- sodium silver carbide NaAgC2 (P4/mmm, tetragonal), (110) surface, 15.8 Å film: HSE calculated E_gap 2.5 eV
- Ba-Pt-Au-Bi compound BaPtAuBi2, (100)-oriented slab, about 10 Å thick (on the ordered crystal's own axes), with P for the outermost Bi: HSE calculated E_gap 0.0 eV
- Rh-Ni-Zn compound Rh4NiZn (C2/m, monoclinic), (010) surface, 3.9 Å film: BLYP+SOC calculated E_gap 0.0 eV
- strontium magnesium gallium germanide SrMgGaGe2 (I-4m2, tetragonal): HSE calculated E_gap 0.0 eV
- AgZnPS4 (I-4): sX-LDA calculated E_gap 3.2 eV; vs lab value: AgZnPS4 (Pna21): band gap = 2.76 eV (powder, optical gap)
- AgAt (F-43m), (110) surface, 7.0 Å film: HLE17 calculated E_gap 2.3 eV
- Cu2HgGeS3Te (Cm, monoclinic): HISS+SOC calculated E_gap 1.3 eV
- In-Au-Sn compound In2Au2Sn (P-3m1, trigonal): HSE calculated E_gap 0.0 eV
- Hf-Ag-Pd-Cu compound Hf4AgPd3Cu4 (I4mm, tetragonal): r²SCAN calculated E_gap 0.0 eV
- potassium lithium tin telluride K2Li2SnTe4, (110)-oriented slab, about 9 Å thick (on the ordered crystal's own axes), with Se for the outermost Te: HSE calculated E_gap 2.3 eV
- ordered W0.5Mo0.5Ge(11-20) surface (P-6m2, hexagonal), 11.1 Å film: r2SCAN+SOC calculated E_gap 0.0 eV
- Sr-Ga compound Sr2Ga3 (Fdd2, orthorhombic): HSE calculated E_gap 0.0 eV
- La4SnSe3 (I4/mmm), (100) surface, 15.4 Å film: HISS calculated E_gap 0.0 eV
- VFe2Sn2Pb (Cmmm): GAM calculated E_gap 0.0 eV
- ordered GaAs0.5Sb0.5 (P21, monoclinic): BEEF-vdW calculated E_gap 0.0 eV; vs lab value: GaAs0.5Sb0.5 (alloy, F-43m): band gap = 0.81 eV
- NiAlGe (F-43m), (110) surface, 9.9 Å film: HSEsol calculated E_gap 0.0 eV
- silver aluminum gallium telluride Ag4Al3GaTe8 (Cm, monoclinic): HSE (remark: doubtful) calculated E_gap 0.4 eV
- DyRuAsO (P4/nmm, tetragonal): GGA-PBEsol calculated E_gap 0.0 eV
- In3GaPAs3 (Cm): r2SCAN0 calculated E_gap 1.2 eV
- hafnium selenide HfSe (I41md, tetragonal): N12-SX calculated E_gap 0.2 eV
- Au-In-Sn compound Au3In5Sn, (010)-oriented slab, about 14 Å thick ({110} on the underlying cubic axes), with Al for the outermost In: LDA calculated E_gap 0.0 eV
- Au-Cu compound Au7Cu2 (P-62m, hexagonal), (10-10) surface, 6.7 Å film: HSE calculated E_gap 0.0 eV
- Ti-Ta-Ru compound Ti5TaRu6 (Immm, orthorhombic), (001) surface, 13.0 Å film: HISS calculated E_gap 0.0 eV
- In5N2As2Sb (R3m, rhombohedral): r²SCAN calculated E_gap 0.0 eV
- YAg2In, (110) film, about 10 Å thick, with Au for the outermost Ag: HSE calculated E_gap 0.0 eV
- Y-Ru-Ni compound Y5Ru4Ni (P4/mmm, tetragonal), (110) surface, 9.5 Å film: optB86b-vdW calculated E_gap 0.0 eV
- Pd-Al compound Pd2Al (I4/mmm, tetragonal): HISS calculated E_gap 0.0 eV
- MgZnO2 (Pmc21): r²SCAN calculated E_gap 2.7 eV; vs lab value: Mg0.5Zn0.5O (alloy): band gap = 4.5 eV (film)
- ScBiSb2S3Te3 (Pm, monoclinic): sX-LDA calculated E_gap 0.6 eV
- La3Fe2B2N3 (I4/mmm, tetragonal): HSE calculated E_gap 0.0 eV
- Y-Sn compound Y3Sn7 (Cmmm, orthorhombic), (100) surface, 8.7 Å film: MS0 calculated E_gap 0.0 eV
- Sr-Hf-Pt compound SrHfPt (P4/nmm, tetragonal), (100) surface, 7.0 Å film: GGA-PBEsol calculated E_gap 0.0 eV